Simulation summary

* half-Heusler YPdBi: r2SCAN+rVV10, averaged at 300 K average hole effective mass 0.20 m_e
* Fe1 Rb1 Se2 (space group No. 122): r2SCAN+rVV10, averaged at 300 K average hole effective mass 1.47 m_e
* NaCl-type CdS: r2SCAN, averaged at 300 K average hole effective mass 0.52 m_e [measured: CdS (P63mc): hole mass 0.8 m_e (300 K)]
* BiBr3 (space group C2/m): r2SCAN+D4, averaged at 300 K average hole effective mass 2.35 m_e
* KLiZnS2 (space group I-4m2): r2SCAN, averaged at 300 K average hole effective mass 1.49 m_e
* defect chalcopyrite HgGa2S4 (space group I-4): a calculation of effective masses (r2SCAN on HSE06's structure, without spin-orbit coupling) average hole effective mass 1.30 m_e, DOS effective mass of electrons m_de 0.22 m_e, electron effective mass in the lightest direction 0.20 m_e, m*_e along the heaviest axis 0.28 m_e, energy separation to the next conduction band at the CBM 1.98 eV, hole density-of-states effective mass 4.46 m_e
* Mg2InTe2I3 (space group P3m1): r2SCAN+rVV10, averaged at 300 K average hole effective mass 1.54 m_e
* B1 S1 (space group No. 58): r2SCAN+rVV10, averaged at 300 K average hole effective mass 0.60 m_e [measured: B1 S1 (R-3m): hole mass 0.93 m_e (in the basal plane, 295 K, micro-ARPES)]